Task: estimate the DFT-PBEsol result for SrCaH4 in #123 (1 + 1 superlattice).
Answer: V/N 14.5 Å3/atom

Q: What does DFT-PBEsol give for Ta2AsP in #44?
A: The V/N is 16.3 Å3/atom.

Task: estimate the PET-OMAD-S (machine-learned potential) result for ScVSiGe in #6 (1 + 1 superlattice).
Answer: V/N 15.5 Å3/atom

Task: estimate the PET-OMAD-S (machine-learned potential) result for InGaSeS in #6 (3 + 3 superlattice).
Answer: V/N 22.6 Å3/atom

Q: What does DFT (LDA) give for NbWSeSTe2 in P3m1 (1 + 1 superlattice)?
A: The V/N is 21.9 Å3/atom.

Task: estimate the DFT-PBE result for L12 Ni3Fe in #221.
Answer: V/N 11.1 Å3/atom
As measured, it has a volume of 11.14 Å³/atom (diffraction).

Q: What does r2SCAN+D3(BJ) give for SiGeS4 in #57 (2 + 2 superlattice)?
A: The V/N is 25.1 Å3/atom.

Task: estimate the MACE-MPA-0 (machine-learned potential) result for LuYO3 in #156.
Answer: V/N 13.3 Å3/atom

Q: What does SevenNet-0 (machine-learned potential) give for BiRuO3 in #161 (remark: doubtful: it relaxed to a cell whose proportions differ from the given one's by over 8%)?
A: The V/N is 13.1 Å3/atom.

Task: estimate the PBE+D3(BJ) result for MoSSe in #186.
Answer: V/N 18.4 Å3/atom

Task: estimate the DFT (r2SCAN) result for TaMoW6 in #166 (2 + 2 superlattice).
Answer: V/N 16.1 Å3/atom

Task: estimate the TPSS result for K2SnGeSb2 in P3m1 (1 + 1 superlattice).
Answer: V/N 34.6 Å3/atom